Calculations on Pb4SnSe5(100) (C2/m) (t_film = 12.4 Å) with HSE12 (remark: doubtful: it includes the strain energy of another functional's geometry) yield a surface energy of 0.31 J/m².
Calculations on the neutral B_i defect in Sr4ZnIn (P4/mmm) (vs. pure elements, 24 atoms/cell) with HSE (remark: doubtful: it includes the strain energy of another functional's geometry) yield a formation energy of 1.63 eV.
With MS1, we obtain for La2AuP2O(110) (C2/m) (t_film = 8.0 Å) (remark: doubtful: it includes the strain energy of another functional's geometry) a surface energy of 1.03 J/m².
With AM05, we obtain for the neutral V_Ni defect (site 2 of 8) in Ni31Si12 (P321) (cell size N_atoms = 43) a density of states within about 0.4 eV of the Fermi level of 0.675 states/eV per atom.
Calculations on FePt4 (I4/m) with GGA-PBEsol yield a transverse speed of sound in a polycrystal of 2.118 km/s and an elastic Debye temperature of 290.9 K.
With r²SCAN, we obtain for the neutral V_Nb defect in NbPd6Cu (P4/mmm) (vs. pure elements, 32 atoms/cell) a formation energy of 3.48 eV.
With HSE, we obtain for FeSi-type osmium monosilicide a volume of 13.4 Å³ per atom. Experimentally, it has a volume of 13.22 Å³/atom (diffraction).
With PET-OMAD-S (machine-learned potential), we obtain for Na2LiAu3C6 (R32) a volume of 19.3 Å³ per atom.